Rb₂PuHfTe₄ (P2/m, #10) was studied in HSE, where its theoretical band gap equals 0.00 eV.
Y₃Ag₅ (P6̄2m, #189) was studied in r²SCAN, where its theoretical band gap equals 0.00 eV.
Within HSE, Pd17Se15 (Pm-3m) is found to have a theoretical band gap of 0.00 eV. Experiment gives it a band gap of 0 eV (a metal, no gap).
Within HSE, NiGaIO6 (P-31c) is found to have a theoretical band gap of 3.61 eV.
Within HSE, Ce₂PdS₄ (Fdd2, #43) is found to have a theoretical band gap of 0.32 eV.
Ca3Cd3CoO8 (R-3m) was studied in HSE, where its theoretical band gap equals 2.63 eV.
Within r²SCAN, Ba₄Pd₂Zn (Cm, #8) is found to have a theoretical band gap of 0.00 eV.
Within HSE, C₁₂H₁₂Cl₂CuN₈O₈ (C2/m, #12) is found to have a theoretical band gap of 2.90 eV.